AgCu7 (space group Pmmm, #47) was studied in DFT-r2SCAN, where its ε_1 at 633 nm equals -11 and its optical dielectric constant (imaginary part, 633 nm) equals 7.6. Within DFT-r2SCAN, MoEuO4F (space group P21/c, #14) is found to have a net magnetic moment μ of 0.86 μB/atom. Within DFT-r2SCAN, Ca2Pt4AgSn3 (space group P-4m2) is found to have an unscreened Drude plasma frequency ħω_p of 4.32 eV, a smallest principal Drude plasma energy ħω_p of 3.70 eV, a lowest plasmon excitation energy of 12.06 eV, a −ε′/ε″ (633 nm) of 0.67, a percentage of solar radiation absorbed by an opaque slab of 37 % and a luminous transmittance of a 10 nm thick film of 41 %. M-type TaYO4 was studied in GW (G0W0@r²SCAN), where its calculated E_g equals 6.36 eV. Experimentally, TaYO4 (C2/c) has an optical gap of 5.0 eV (single crystal, absorption edge from Tauc plots of polarized transmittance). HfAc2Rb2S6 (space group C2/m, #12) was studied in r²SCAN+rVV10 shifted to the HSE06 gap, where its RI (λ = 589 nm, ⊥ ab plane) equals 2.12, its refractive index along the a axis at 589 nm equals 2.29 and its refractive index n_b at 589 nm equals 2.30. Within r²SCAN+rVV10, C2H2KN9 (space group P21/c, #14) is found to have an occupation n_3p per K atom of 6.0, a normalized first moment of the occupied K 3p projected density of states about the VBM of -11.83 eV, an occupation n_2p per C atom of 1.9, a normalized first moment of the occupied C 2p projected density of states about the VBM of -6.14 eV, an occupation n_2p per N atom of 3.2 and a normalized first moment of the occupied N 2p projected density of states about the VBM of -4.24 eV. SrN3Cl (space group P21/m, #11) was studied in DFT-r2SCAN, where its cell volume per atom equals 17.0 Å^3/atom. Zn4AuLa2Si3 (space group P-4m2, #115) was studied in DFT-r2SCAN, where its occupation n_5d per La atom equals 2.5, its normalized first moment of the occupied La 5d projected density of states about E_F equals -2.89 eV, its occupation n_4f per La atom equals 0.2, its normalized first moment of the occupied La 4f projected density of states about E_F equals -2.03 eV, its occupation n_5d per Au atom equals 9.6 and its normalized first moment of the occupied Au 5d projected density of states about E_F equals -5.08 eV. Within DFT-r2SCAN, La2Ga6Sn (space group P-3m1) is found to have a spectral width of the hyperbolic regime of 0.00 eV and an average interband ε₂ between 800 and 2500 nm of 57. Within DFT-r2SCAN, YSc2Zr3N6 (space group C2/m) is found to have an Y 4d projected DOS at the Fermi level (states/eV per Y atom) of 0.27, a Sc 3d projected DOS at the Fermi level (states/eV per Sc atom) of 0.29, a Zr 4d projected DOS at the Fermi level (states/eV per Zr atom) of 0.49 and a N 2p projected DOS at the Fermi level (states/eV per N atom) of 0.087. Within DFT-r2SCAN, Mg2Y3Ca2 (space group Cmmm, #65) is found to have an E_f of 0.01 eV/atom. Within r²SCAN+rVV10, PbAgLiI4 (space group Imma, #74) is found to have an avg. Bader charge (Li) of 0.91 e, an avg. Bader charge (Ag) of 0.37 e, an avg. Bader charge (Pb) of 1.00 e and an avg. Bader charge (I) of -0.57 e.